DFT results

formula & symmetry & case & method & remark & result & expt. \\
\hline
Ru2CoNi & R-3m & -2.4% biaxial strain in the (11-20) plane & GGA-PBEsol & - & atomic volume 11.6 Å³ per atom & - \\
Rb2PdAgF6 & I4/mmm & -1% uniaxial strain along [001] & GGA-PBEsol & - & density of states within about 0.2 eV of the Fermi energy 0.354 states/eV per atom; strain energy 0.338 meV/atom; stress along the uniaxial loading direction (positive for tension) -0.781 GPa & - \\
Hf4Pt3NiGe4 & R3m & - & SCAN & - & formation enthalpy -1.17 eV atom⁻¹ & - \\
YIn2GaN4 & Cm & - & PET-MAD-S 1.6+D3(BJ) (machine-learned potential) & - & formation enthalpy -0.62 eV atom⁻¹ & - \\
AuCoSe2 & Amm2 & - & GGA-PBEsol & - & density ρ 8.194 g/cm³; average nearest-neighbor distance 2.384 Å; cell parameter a 17.08 Å; lattice constant b 3.781 Å; c-axis lattice parameter 7.791 Å; mean Co-site bond distance (CN = 5) 2.407 Å & - \\
InGaAlSb3 & Imm2 & - & GGA-PBE & doubtful: it includes the strain energy of another functional's geometry & energy relative to the Cm phase (form 1) 1.24 meV/atom & - \\
tetragonal SRO & I4/mcm & biaxially strained by -1.6% in the (100) plane & MACE-MPA-0 (machine-learned potential) & - & atomic volume 12.4 Å³ per atom & unstrained SrRuO3 (Pnma): volume = 12.08 Å³/atom (diffraction) \\
In3GaP4 & P-4m2 & under biaxial strain of +1.6% in the (001) plane, other dimensions fixed & GGA-PBE & - & calculated energy gap 0.41 eV & In0.75Ga0.25P (P63mc): band gap = 1.6 eV (nanostructure, 10 K, photoluminescence assigned to band-to-band emission) \\